Calculated properties

Within r2SCAN, Hf1 N4 Ti7 [Amm2, No. 38] is found to have a lattice constant a of 6.108 Å, a lattice constant b of 6.984 Å and a lattice constant c of 7.130 Å.

Within PBEsol, S4 Sb1 Sc1 Sn1 [F222, No. 22] is found to have a lattice constant a of 7.690 Å, a lattice constant b of 7.696 Å, a lattice constant c of 10.83 Å, a density of 4.285 g/cm³, a mean distance to the nearest neighbour of 2.610 Å and a mean distance from Sn to its 6 nearest neighbours of 2.784 Å.

Within PBEsol, a (100) film of VO2 (about 11 Å thick) is found to have a lattice constant a of 2.805 Å, a lattice constant b of 4.537 Å, a mean distance to the nearest neighbour of 1.846 Å and a height between the outermost atoms of 11.10 Å.

Within PBEsol, dhcp Co is found to have a lattice constant a of 2.456 Å, a lattice constant c of 7.960 Å, a density of 9.418 g/cm³, a mean distance to the nearest neighbour of 2.443 Å and a shortest distance between two atoms of 2.443 Å. Experiment gives Co (hexagonal, P63/mmc) a density of 8.8 g/cm³ (293 K).

Pt substituting for Ru in RuNiGe2 [Pmn21] (1 in 8) was studied in r2SCAN, where its lattice constant a equals 3.257 Å, its lattice constant b equals 5.547 Å, its lattice constant c equals 6.315 Å, its mean distance from the doped site to its 6 nearest neighbours equals 2.520 Å and its change in volume per atom equals 1.147 %.

Nb1 Si6 Ta2 [C222, No. 21] was studied in r2SCAN, where its lattice constant a equals 4.786 Å, its lattice constant b equals 8.290 Å and its lattice constant c equals 6.563 Å.

As1 Fe2 [P4/nmm, No. 129] was studied in PBEsol, where its lattice constant a equals 3.570 Å, its lattice constant c equals 5.779 Å, its density equals 8.413 g/cm³, its mean distance to the nearest neighbour equals 2.361 Å and its shortest distance between two atoms equals 2.357 Å. Experimentally, it has a = 3.634, c = 5.985 Å (Cu2Sb type).

Within PBEsol, Cs1 Mn2 P2 [I4/mmm, No. 139] (remark: doubtful: the run may have ended in a false, metastable or unconverged electronic or spin state) is found to have a lattice constant a of 3.749 Å and a lattice constant c of 14.48 Å. In the lab, it shows a = 4.095, c = 14.204 Å (298 K, X-ray powder diffraction).